Calculated properties

[r2SCAN+rVV10] Cs3K(TeO3)2 (P-1): ΔEf = -1.68 eV per atom
[r²SCAN] hcp Mg: ΔEf = 0.00 eV per atom
[r2SCAN+rVV10] Cl10 Mg3 Rb4 (I4/mmm): ΔEf = -2.30 eV per atom
[GGA-PBEsol] Ac1 Ge2 Ru2 (I4/mmm): ΔEf = -0.65 eV per atom
[r2SCAN+rVV10] Ba1 Ca1 Cu1 Se3 Te1 Y1 (Cmc2_1): ΔEf = -1.86 eV per atom
[r²SCAN] Fe4SiBi2 (I4/mcm): ΔEf = 0.23 eV per atom
[r2SCAN+rVV10] Be4 Hg1 S5 (I-4): ΔEf = -0.99 eV per atom
[r²SCAN] Co6 Fe5 Mn1 (Immm): ΔEf = -0.23 eV per atom
[r²SCAN] Ni1 Pt2 Th3 (Cmcm): ΔEf = -0.98 eV per atom
[r²SCAN] Al2 Ho5 Ir2 Tm3 (F-43m): ΔEf = -0.64 eV per atom
[r²SCAN] L12 MgPt3: ΔEf = -0.62 eV per atom [experiment: formation enthalpy -178 kJ/mol (powder, 298 K, solution calorimetry in tin)]
[r²SCAN] Cr6 Fe1 Mn5 N12 (Cm): ΔEf = -0.62 eV per atom